Calculated properties

Task: estimate the HSE06 result for an iridium substitutional on zinc (Ir$_{Zn}$) in LiNbO3-type zinc metatitanate (sublattice concentration 1/8).
Answer: theoretical largest gap near E$_F$ 2.728 eV, theoretical energy gap between occupied and unoccupied states 0.000 eV, net μ$_{spin}$ per cell 1 μB and highest spin magnetic moment among all atomic sites 0.143 μB
In the lab, undoped ZnTiO3 (R-3) shows a band gap of 3.1 eV.

Q: What does B3LYP give for Co substituting for Fe in LiSr2Fe2N3 [C2/c] (1 in 8)?
A: The theoretical largest gap near E$_F$ is 2.049 eV, the theoretical energy gap between occupied and unoccupied states is 2.049 eV, the net μ$_{spin}$ per cell is 1 μB and the highest spin magnetic moment among all atomic sites is 2.873 μB.

Q: What does HSE06 give for a gallium substitutional on cadmium (Ga$_{Cd}$) (site 2 of 2) in MgCd$_2$Zn$_3$Se$_6$ [Cm] (sublattice concentration 1/6) (remark: doubtful: the moment doesn't fit the electron count, so bands are partly filled on this k-mesh)?
A: The theoretical largest gap near E$_F$ is 1.518 eV, the theoretical energy gap between occupied and unoccupied states is 0.000 eV, the net μ$_{spin}$ per cell is 0.750 μB and the highest spin magnetic moment among all atomic sites is 0.202 μB.

Q: What does HISS give for a neutral vacancy on the boron sublattice (V$_{B}$) in InAl$_2$BP$_4$ [R3m] (32-atom host supercell)?
A: The theoretical largest gap near E$_F$ is 0.702 eV, the theoretical energy gap between occupied and unoccupied states is 0.000 eV, the net μ$_{spin}$ per cell is 1 μB and the highest spin magnetic moment among all atomic sites is 0.231 μB.

Q: What does optB88-vdW give for a bismuth substitutional on tin (Bi$_{Sn}$) in Al$_2$SnWO$_8$ [Cm] (sublattice concentration 1/4)?
A: The theoretical largest gap near E$_F$ is 1.038 eV and the theoretical energy gap between occupied and unoccupied states is 0.200 eV.

Task: estimate the PBEsol result for Ca$_2$NiTe$_4$O$_{10}$Cl$_2$ [P-1].
Answer: theoretical largest gap near E$_F$ 0.962 eV and theoretical energy gap between occupied and unoccupied states 0.962 eV

Q: What does HSE06 give for neutral antimony on the indium site (Sb$_{In}$) (site 4 of 6) in ordered In$_{0.75}$Al$_{0.25}$P$_{0.875}$Sb$_{0.125}$ [R3m] (48-atom host supercell)?
A: The theoretical largest gap near E$_F$ is 0.607 eV and the theoretical energy gap between occupied and unoccupied states is 0.607 eV.

Task: estimate the EV93 result for a sulfur substitutional on oxygen (S$_{O}$) (next to 1 Si) in sillimanite (Al$_2$SiO$_5$) (sublattice concentration 1/20).
Answer: theoretical largest gap near E$_F$ 4.952 eV and theoretical energy gap between occupied and unoccupied states 4.952 eV
In experiments on undoped Al2SiO5 (Pnma), the band gap is 9.1 eV (single crystal, XPS valence edge plus core-level electron energy loss onset).

Q: What does r2SCAN+rVV10 give for Sn substituting for Bi in Ca2BiTaO6 [R-3] (1 in 4)?
A: The theoretical largest gap near E$_F$ is 1.115 eV and the theoretical energy gap between occupied and unoccupied states is 0.000 eV.

Task: estimate the PBEsol result for Pb2CdSe3 [P-3m1].
Answer: theoretical largest gap near E$_F$ 0.347 eV and theoretical energy gap between occupied and unoccupied states 0.347 eV

Q: What does HSE06 give for ordered ZnS$_{0.25}$Se$_{0.75}$ [Amm2]?
A: The theoretical largest gap near E$_F$ is 2.507 eV and the theoretical energy gap between occupied and unoccupied states is 2.507 eV.

Task: estimate the DSH result for tungsten trioxide [P-42$_1$m].
Answer: theoretical largest gap near E$_F$ 3.287 eV and theoretical energy gap between occupied and unoccupied states 3.287 eV
Measurements on WO3 (monoclinic, P21/c) find a band gap of 2.8 eV.

Task: estimate the r2SCAN+D3(BJ) result for Cu$_2$ZnO$_4$ [I4$_1$/amd] (remark: not the ground state).
Answer: theoretical largest gap near E$_F$ 0.338 eV and theoretical energy gap between occupied and unoccupied states 0.338 eV

Task: estimate the HSE06 result for a fluorine substitutional on nitrogen (F$_{N}$) in wurtzite boron nitride (sublattice concentration 1/36).
Answer: theoretical largest gap near E$_F$ 3.481 eV and theoretical energy gap between occupied and unoccupied states 2.288 eV
Measurements on undoped BN (hexagonal, P63/mmc) find a band gap of 5.95 eV (single crystal, direct, estimated from experiment).

Q: What does evGW0@PBEsol give for S substituting for O (site 3 of 3) in La3BiO3 [C2/m] (16.7% S)?
A: The theoretical largest gap near E$_F$ is 0.903 eV and the theoretical energy gap between occupied and unoccupied states is 0.903 eV.

Task: estimate the HSE06 result for a lutetium substitutional on lead (Lu$_{Pb}$) in rocksalt lead selenide [Fm-3m] (dopant: Lu, 6.25%).
Answer: theoretical largest gap near E$_F$ 0.919 eV and theoretical energy gap between occupied and unoccupied states 0.000 eV
Measurements on undoped PbSe (halite, Fm-3m) find a band gap of 0.27 eV.